EuC10 (Im-3): theory against experiment

Volume
- lab: 9.89 Å³/atom (diffraction)
- lab: 10.00 Å³/atom (diffraction)
- calculated, DFT-r2SCAN: 9.86 Å³/atom